Q: What does r²SCAN give for an ultrathin sheet of HfS2 (on the lattice of PtS2) (remark: without LO-TO splitting)?
A: The highest-frequency Γ mode without LO–TO splitting is 348 cm-1.

Task: estimate the PET-OMat-S (machine-learned potential) result for Si2W [Fddd].
Answer: cell volume per atom 16 A^3/atom
In experiments on Si2W (I4/mmm), the volume is 13.48 Å³/atom (diffraction).

Q: What does PET-OMat-S (machine-learned potential) give for BrCu2Sb [R-3m]?
A: The GH is 18.31 GPa, the Hill Young's modulus EH is 49.70 GPa, the second-order elastic constant C11 is 85.26 GPa, the second-order elastic constant C12 is 49.90 GPa, the second-order elastic constant C13 is 37.39 GPa and the second-order elastic constant C33 is 101.6 GPa.

Task: estimate the SevenNet-l3i5 (machine-learned potential) result for CrN [I4/mmm] (+2% uniaxial strain along [001]).
Answer: cell volume per atom 9 A^3/atom
In experiments on unstrained CrN (Fm-3m), the volume is 8.92 Å³/atom (diffraction).

Task: estimate the GGA-PBEsol result for YNbO4 [I-4m2] (-1% uniaxial strain along [110]).
Answer: strain-induced change in total energy 0.520 meV per atom and tension-positive uniaxial stress -1.075 GPa

Task: estimate the r2SCAN+D3(BJ) result for GeLi4O4 [Cmcm].
Answer: calculated Eg 5.0 eV

Task: estimate the GGA-PBE result for HfRhSn [P-62m] (remark: doubtful: it includes the strain energy of another functional's geometry).
Answer: ΔEf -0.4 eV per atom

Task: estimate the GGA-PBEsol result for HfMoN2 [P-3m1] (remark: doubtful).
Answer: mean Fermi velocity ⟨vF⟩ 3.458 10⁵ m/s

Q: What does PBE+D3(BJ) give for CuGaO2 [I4mm] (at 12 GPa)?
A: The mean Fermi velocity ⟨vF⟩ is 5.942 10⁵ m/s.

Q: What does MACE-MPA-0 (machine-learned potential) give for Al2LaO6Ti [Imm2] (remark: without LO-TO splitting)?
A: The highest-frequency Γ mode without LO–TO splitting is 758 cm-1.

Task: estimate the GGA-PBEsol result for tetragonal LaOF [P4/nmm] (-3.6% uniaxial strain along [110]).
Answer: lowest optical phonon frequency at Γ (imaginary shown as negative) 121.4 cm-1, average high-frequency dielectric constant 3.664 and directionally averaged long-wavelength refractive index 1.914

Task: estimate the GGA-PBEsol result for FeLa4Mn3Si4 [Pmm2].
Answer: first-shell La bond distance (max.) 3.363 Å

Task: estimate the LDA result for spinel CdCr2O4 (no spin) (remark: doubtful: it includes the strain energy of another functional's geometry).
Answer: energy referenced to the state obtained from a ferromagnetic (FM) initial guess 960.7 meV per Cr atom

Task: estimate the MACE-MPA-0 (machine-learned potential) result for Mn [Im-3m].
Answer: GH 77.24 GPa, Hill Young's modulus EH 189.3 GPa, second-order elastic constant C11 161.4 GPa, second-order elastic constant C12 91.67 GPa and second-order elastic constant C44 130.5 GPa
In the lab, Mn (complex cubic, I-43m) shows a Young's modulus of 191 GPa (polycrystal). In the lab, Mn (α, complex cubic, I-43m) shows a shear modulus of 77.6 GPa.

Q: What does optB88-vdW give for Ti3MoSi8 [P2/m]?
A: The cell volume per atom is 14 A^3/atom.

Task: estimate the HSEsol result for AgO3Ta [Pm-3m] (+4.5% biaxial strain in the (001) plane, other dimensions held).
Answer: calculated smallest direct gap 3.265 eV

Q: What does GGA-PBE give for AsMnO3 [I4mm]?
A: The calculated Eg is 0.0 eV.

Task: estimate the GGA-PBEsol result for SnSrTe3 [P6_3/mmc].
Answer: mass density 5.960 g/cm³, average distance from each atom to its closest neighbor 3.143 Å, lattice constant a 7.731 Å, unit-cell edge length c 6.343 Å and average distance from the Te site to its 2 nearest neighbors 3.003 Å

Task: estimate the MACE-MPA-0 (machine-learned potential) result for AlGaO3 [Pnma].
Answer: cell volume per atom 9 A^3/atom

Task: estimate the GGA-PBEsol result for Mg3ZnS4 [Pm-3m] (-1.5% biaxial strain in the (001) plane) (remark: doubtful).
Answer: lowest optical phonon frequency at Γ (imaginary shown as negative) -27.02 cm-1

Q: What does GGA-PBEsol give for Ge3N4 [I-43d]?
A: The cell volume per atom is 11 A^3/atom.

Q: What does HSE06@PBE give for Cs2I3Rb [I4/mmm] (+1.5% uniaxial strain along [001])?
A: The calculated Eg is 4.8 eV.

Q: What does PBE+D3(BJ) give for ordered BaI0.25Cl1.75 [Pm]?
A: The calculated smallest direct gap is 4.261 eV.

Q: What does GGA-PBEsol give for AuCuSn8 [C222] (+2% uniaxial strain along [100])?
A: The strain-induced change in total energy is 1.829 meV per atom and the tension-positive uniaxial stress is 1.324 GPa.

Q: What does GGA-PBE give for zinc-blende GaP [F-43m]?
A: The cell volume per atom is 21 A^3/atom.
Measurements on GaP (F-43m) find a volume of 20.24 Å³/atom (diffraction).

Task: estimate the GGA-PBEsol result for Al4CuPd [P4/mmm] (remark: doubtful: it includes the strain energy of another functional's geometry).
Answer: ΔEf -0.3 eV per atom

Task: estimate the MACE-MPA-0 (machine-learned potential) result for PbZn2PSb [P4mm] (at 3 GPa).
Answer: cell volume per atom 24 A^3/atom

Q: What does GGA-PBE give for O3SrTi [R3m] (+2.25% biaxial strain in the (11-20) plane) (remark: doubtful: the cells may differ in a second way, such as a distortion that only some of them made, so their differences needn't come from the stated change)?
A: The calculated smallest direct gap is 2.852 eV.
As measured, unstrained O3SrTi (Pm-3m) has a smallest direct gap of 3.74 eV (photoelectrolysis quantum efficiency).

Q: What does MACE-MPA-0 (machine-learned potential) give for Al4CoNiRu2 [Cmmm]?
A: The cell volume per atom is 13 A^3/atom.

Task: estimate the HSE result for NaCl-type CsI.
Answer: calculated Eg 5.0 eV
In the lab, CsI (B2 (CsCl-type), Pm-3m) shows a band gap of 6.3 eV.

Q: What does SevenNet-0 (machine-learned potential) give for Fe2O6PbSn [P4/mmm]?
A: The cell volume per atom is 12 A^3/atom.

Q: What does rev-vdW-DF2 give for PtS4Sn [P-3m1]?
A: The ΔEf is -0.5 eV per atom.